{"compound": "ReB2-type RuB2", "system": "uniaxial strain ∥ [0001]: +1%", "expt.": "unstrained RuB2 (Pmmn): volume 8.97 Å³/atom (diffraction)", "method": "LDA", "volume [Å³ per atom]": 8.6}
{"compound": "KLiZnTe2", "space_group": "I-4m2, #119", "method": "r²SCAN", "volume [Å³ per atom]": 28.7}
{"compound": "211 MAX phase V2AlC", "system": "uniaxial strain ∥ [1-100]: +1.5%", "method": "optB88-vdW", "volume [Å³ per atom]": 12.3}
{"compound": "Ga2Al3P3As2", "space_group": "Imm2", "system": "at 3 GPa", "method": "PET-OMat-S (machine-learned potential)", "volume [Å³ per atom]": 21.1}
{"compound": "ScCl3", "space_group": "Pm-3m, #221", "expt.": "ScCl3 (R-3): volume 26.11 Å³/atom (293 K, diffraction)", "method": "PET-MAD-S 1.6 (machine-learned potential)", "volume [Å³ per atom]": 30.8}
{"compound": "Ti2GaN", "space_group": "R-3m, #166", "system": "external pressure of 10 GPa", "method": "PET-OMAD-S (machine-learned potential)", "volume [Å³ per atom]": 11.9}
{"compound": "LuNi", "space_group": "Pm-3m, #221", "method": "vdW-DF2", "volume [Å³ per atom]": 19.2}
{"compound": "Na3MoO3F3", "space_group": "R3, #146", "system": "under biaxial strain of -1.5% in the (0001) plane", "expt.": "unstrained Na3MoO3F3 (R3): volume 13.31 Å³/atom (diffraction)", "method": "GGA-PBEsol", "volume [Å³ per atom]": 13.1}
{"compound": "LaYPt2", "space_group": "Amm2, #38", "method": "r²SCAN", "volume [Å³ per atom]": 23.7}
{"compound": "CuAlSe2", "space_group": "P4_2/m, #84", "system": "under biaxial strain of +2.25% in the (001) plane", "expt.": "unstrained CuAlSe2 (I-42d): volume 21.54 Å³/atom (diffraction)", "method": "r²SCANh", "volume [Å³ per atom]": 27.5}
{"compound": "Hg3SSe2", "space_group": "P3m1, #156", "method": "Stillinger-Weber (force field)", "volume [Å³ per atom]": 27.1}
{"compound": "NaICl2", "space_group": "P6_3/mmc, #194", "method": "r²SCAN+SOC", "volume [Å³ per atom]": 32.1}
{"compound": "TiPdSi", "space_group": "Pnma, #62", "method": "PET-OMAD-S (machine-learned potential)", "volume [Å³ per atom]": 14.5}
{"compound": "Sn2GeSi", "space_group": "Pmm2, #25", "system": "uniaxial strain ∥ [010]: -0.75%", "method": "SevenNet-0 (machine-learned potential)", "remark": "doubtful: it relaxed to a cell whose proportions differ from the given one's by over 8%", "volume [Å³ per atom]": 28.3}
{"compound": "AgIrS2", "space_group": "R-3m, #166", "method": "GGA-PBEsol", "volume [Å³ per atom]": 16.9}
{"compound": "TaWMo4", "space_group": "Cmmm, #65", "method": "GGA-PBEsol", "volume [Å³ per atom]": 15.7}
{"compound": "AgCuHgGeSe4", "space_group": "I-4, #82", "system": "under biaxial strain of -0.5% in the (100) plane", "method": "r²SCAN", "volume [Å³ per atom]": 24.7}
{"compound": "rock-salt YN", "expt.": "volume 14.65 Å³/atom (diffraction)", "method": "LAK", "volume [Å³ per atom]": 15.0}
{"compound": "In4P3Sb", "space_group": "R3m, #160", "method": "r²SCAN", "volume [Å³ per atom]": 28.0}
{"compound": "Si3Al5", "space_group": "Cmmm, #65", "method": "r²SCAN", "volume [Å³ per atom]": 15.1}
{"compound": "Ag3CuCl4", "space_group": "I-42m, #121", "system": "under biaxial strain of +1.2% in the (100) plane", "method": "MACE-MPA-0 (machine-learned potential)", "volume [Å³ per atom]": 25.9}
{"compound": "RbBeCl3", "space_group": "Cmc2_1, #36", "method": "PET-OMat-S (machine-learned potential)", "volume [Å³ per atom]": 29.4}
{"compound": "BaSrZnAg", "space_group": "F-43m, #216", "method": "WC", "volume [Å³ per atom]": 28.3}
{"compound": "BaAgSi", "space_group": "P6_3/mmc, #194", "method": "AM05", "volume [Å³ per atom]": 27.0}
{"compound": "In5P2As2Sb", "space_group": "Imm2", "method": "GGA-PBEsol", "volume [Å³ per atom]": 28.2}
{"compound": "BaSrH3Br", "space_group": "C2/m, #12", "method": "GGA-PBEsol", "volume [Å³ per atom]": 19.0}
{"compound": "Ti4CuAgAl6", "space_group": "C2/m, #12", "method": "GGA-PBEsol", "volume [Å³ per atom]": 15.3}
{"compound": "trigonal BaSi2", "space_group": "P-3m1, #164", "expt.": "volume 25.20 Å³/atom (diffraction)", "method": "r²SCAN", "volume [Å³ per atom]": 25.5}
{"compound": "cubic TiS2", "space_group": "Fd-3m", "system": "-0.75% biaxial strain in the (110) plane", "expt.": "unstrained TiS2 (C2/m): volume 39.12 Å³/atom (diffraction)", "method": "PBEsol0", "volume [Å³ per atom]": 18.6}
{"compound": "WZ AlAs", "system": "uniaxial strain ∥ [0001]: -3.6%", "expt.": "unstrained AlAs (F-43m): volume 22.67 Å³/atom (diffraction)", "method": "r²SCAN", "volume [Å³ per atom]": 22.4}
{"compound": "ZnGeO3", "space_group": "Amm2, #38", "system": "uniaxial strain ∥ [010]: +3%", "method": "GGA-PBEsol", "volume [Å³ per atom]": 14.4}
{"compound": "Na2CuSbS4", "space_group": "I-42m, #121", "method": "GGA-PBEsol", "volume [Å³ per atom]": 24.0}